{"compound": "tetragonal In3 Ru1", "space_group": "No. 136", "system": "biaxial ε∥ = +3%, (110) plane", "method": "CAM-B3LYP", "calculated minimum direct energy gap [eV]": 3.158}
{"compound": "tetragonal Al1 Sc1 Te4 Zn1", "space_group": "No. 82", "method": "hybrid DFT (HSE06)", "calculated minimum direct energy gap [eV]": 2.629}
{"compound": "InGaZnO4", "space_group": "R3m", "method": "DD-RSH-CAM", "calculated minimum direct energy gap [eV]": 4.331, "experiment": "InGaZnO4 (R-3m): band gap = 3.5 eV (single crystal)"}
{"compound": "NaSc2BiO6", "space_group": "R3", "method": "DD-r2SCANH", "calculated minimum direct energy gap [eV]": 3.707}
{"compound": "Li3AcBi2", "space_group": "P-3m1", "method": "N12-SX", "calculated minimum direct energy gap [eV]": 0.956, "orientationally averaged effective hole mass (harmonic average) [m₀]": 0.168}
{"compound": "rhombohedral Hf2 Se6 Ti1", "space_group": "No. 148", "system": "same cell size and shape as Hf2ZrSe6", "method": "rev-vdW-DF2", "remark": "doubtful: the gap is so narrow that the bands may be crossed or inverted", "calculated minimum direct energy gap [eV]": 0.567}
{"compound": "β-Li3TaO4", "space_group": "C2/c", "system": "at 10 GPa", "method": "DFT (r2SCAN)", "calculated minimum direct energy gap [eV]": 5.059, "experiment": "Li3TaO4 (C2/c) at ambient pressure: smallest direct gap = 4.85 eV (diffuse reflectance)"}
{"compound": "hexagonal Ne", "space_group": "No. 194", "system": "at a pressure of 1.5 GPa", "method": "PBE0", "calculated minimum direct energy gap [eV]": 15.75, "experiment": "Ne (fcc, Fm-3m) at ambient pressure: band gap = 21.7 eV"}
{"compound": "rhombohedral perovskite KNbO3", "system": "biaxial ε∥ = -3%, (11-20) plane", "method": "DFT (r2SCAN)", "calculated minimum direct energy gap [eV]": 3.357}
{"compound": "orthorhombic ordered Sn0.5Si0.5N", "space_group": "No. 46", "system": "at a pressure of 20 GPa", "method": "hybrid DFT (HSE06)", "calculated minimum direct energy gap [eV]": 1.488}
{"compound": "trigonal Al3 Ga2 In1 N6", "space_group": "No. 156", "system": "biaxial ε∥ = -2.25%, (0001) plane", "method": "GW (G0W0@PBE)", "calculated minimum direct energy gap [eV]": 2.128}
{"compound": "C8H6Se2", "space_group": "P21/c", "system": "at 1 GPa", "method": "HSE06+D3", "calculated minimum direct energy gap [eV]": 3.313, "orientationally averaged effective hole mass (harmonic average) [m₀]": 2.202}
{"compound": "orthorhombic Ba2 Bi2 Zn1", "space_group": "No. 72", "system": "ε_[010] = +1.2%, uniaxial", "method": "hybrid DFT (HSE06)", "calculated minimum direct energy gap [eV]": 0.848, "energy difference ΔE with respect to the unstrained lattice [meV/atom]": 0.837, "uniaxial stress σ (positive in tension) [GPa]": 0.645}
{"compound": "Na5InF8", "space_group": "R-3m", "system": "started as R-3m", "method": "rSCAN", "calculated minimum direct energy gap [eV]": 5.295}
{"compound": "orthorhombic Br1 Lu1 O1", "space_group": "No. 59", "system": "same cell size and shape as ScOBr", "method": "HSE06+D3(BJ)", "calculated minimum direct energy gap [eV]": 5.556}
{"compound": "monoclinic Cd2 S2 Se3 Te1 Zn4", "space_group": "No. 8", "method": "hybrid DFT (HSE06)", "calculated minimum direct energy gap [eV]": 1.766}
{"compound": "Ga6PAs5", "space_group": "C2", "system": "+1% uniaxial strain along [100]", "method": "GW (G0W0@PBEsol)", "calculated minimum direct energy gap [eV]": 1.345}
{"compound": "orthorhombic CH4N2Se", "space_group": "No. 26", "system": "at a pressure of 3 GPa", "method": "SCAN", "calculated minimum direct energy gap [eV]": 3.095}
{"compound": "tetragonal ordered Cs0.5Li1.5S", "space_group": "No. 115", "method": "hybrid DFT (HSE06)", "calculated minimum direct energy gap [eV]": 3.323, "orientationally averaged effective hole mass (harmonic average) [m₀]": 1.211}
{"compound": "monoclinic As3 P1 S2 Te4", "space_group": "No. 8", "method": "HSE06+D3(BJ)", "calculated minimum direct energy gap [eV]": 0.786}
{"compound": "orthorhombic ordered Mg0.25Cd0.75O", "space_group": "No. 47", "system": "biaxial ε∥ = -1.5%, (001) plane", "method": "hybrid DFT (HSE06)", "calculated minimum direct energy gap [eV]": 1.462, "energy difference ΔE with respect to the unstrained lattice [meV/atom]": 4.484, "⟨σ∥⟩ (tension positive) [GPa]": -3.713}
{"compound": "InAlTe2", "space_group": "I-42d", "method": "DFT (LDA)", "calculated minimum direct energy gap [eV]": 1.217}
{"compound": "orthorhombic O2 Si1", "space_group": "No. 19", "system": "(001) biaxial strain, ε∥ = +1%, ε⊥ = 0", "method": "DFT (r2SCAN)", "calculated minimum direct energy gap [eV]": 6.184, "experiment": "unstrained O2 Si1 (P42/mnm): optical gap = 8.75 eV (single crystal, 290 K, optical absorption threshold)"}
{"compound": "rhombohedral Al5 As4 B2 P3", "space_group": "No. 160", "method": "hybrid DFT (HSE06)", "calculated minimum direct energy gap [eV]": 1.271}